DFT results

Within GGA-PBEsol, Mg6P3As (R-3m) is found to have a cell volume per atom of 21.9 A^3/atom.
Within GGA-PBE, B4Sb3P (P-43m) is found to have a cell volume per atom of 16.5 A^3/atom.
Sn3Si2GeO12 (P2) was studied in GGA-PBE, where its cell volume per atom equals 14.9 A^3/atom.
Within GGA-PBE, Al3InN2As2 (P3m1) is found to have a cell volume per atom of 17.9 A^3/atom.
Within PW91, rock-salt NaH is found to have a cell volume per atom of 14.3 A^3/atom. In the lab, it shows a volume of 14.53 Å³/atom (diffraction).
Within r2SCAN+D3(BJ), SnGeS3Se (P1) is found to have a cell volume per atom of 26.3 A^3/atom.
Within optB88-vdW, CaB2C2 (I4/mcm) is found to have a cell volume per atom of 10.5 A^3/atom.
Within r²SCAN, YNaS2 (R-3m) is found to have a cell volume per atom of 22.6 A^3/atom. Experiment gives YNaS2 (R-3m) a volume of 22.49 Å³/atom (302 K, diffraction).
MgTa2O6 (P42/mnm) was studied in CHGNet 0.3.0 (machine-learned potential), where its cell volume per atom equals 11.7 A^3/atom. Experiment gives it a volume of 11.38 Å³/atom (diffraction).
Within GGA-PBE, In2PSb (R3m) is found to have a cell volume per atom of 31.3 A^3/atom.
Pd2ThH2 (P6/mmm) was studied in MACE-MPA-0 (machine-learned potential), where its cell volume per atom equals 13.6 A^3/atom.
Within GGA-PBE, Rb3KH4 (Pm-3m) is found to have a cell volume per atom of 26.8 A^3/atom.
Within GGA-PBE, Ti2BiNaO6 (C2/m) is found to have a cell volume per atom of 15.8 A^3/atom.
Within MACE-MPA-0 (machine-learned potential), SnGe2Se2Te (P3m1) is found to have a cell volume per atom of 26.9 A^3/atom.
Ni2CoSi6 (P-3m1) was studied in SevenNet-l3i5 (machine-learned potential), where its cell volume per atom equals 13.1 A^3/atom.
WThB4 (Cmmm) was studied in r²SCAN, where its cell volume per atom equals 11.4 A^3/atom.
Within Stillinger-Weber (force field), Zn4Cd2S3Te2Se (Cm) is found to have a cell volume per atom of 24.7 A^3/atom.
SnGeSi2O8 (P1) was studied in GGA-PBE, where its cell volume per atom equals 20.5 A^3/atom.
Within MACE-MPA-0 (machine-learned potential), SnZnMgGeO6 (R3) is found to have a cell volume per atom of 11.1 A^3/atom.
PtTe (R-3m) was studied in PBE+D3(BJ), where its cell volume per atom equals 22.3 A^3/atom. When it is measured, the volume is 22.65 Å³/atom (diffraction).
Within LDA, L12 InAg3 is found to have a cell volume per atom of 17.4 A^3/atom. Measurements on it find a volume of 17.79 Å³/atom (diffraction).
MoHfS4 (Pm) was studied in PBE+D3(BJ), where its cell volume per atom equals 18.7 A^3/atom.
Within PET-OMAD-S+D3(BJ) (machine-learned potential), Ga3InTeSeS2 (P3m1) is found to have a cell volume per atom of 23.7 A^3/atom.
Within PET-MAD-S 1.6 (machine-learned potential), BiSb (R3m) is found to have a cell volume per atom of 34.4 A^3/atom.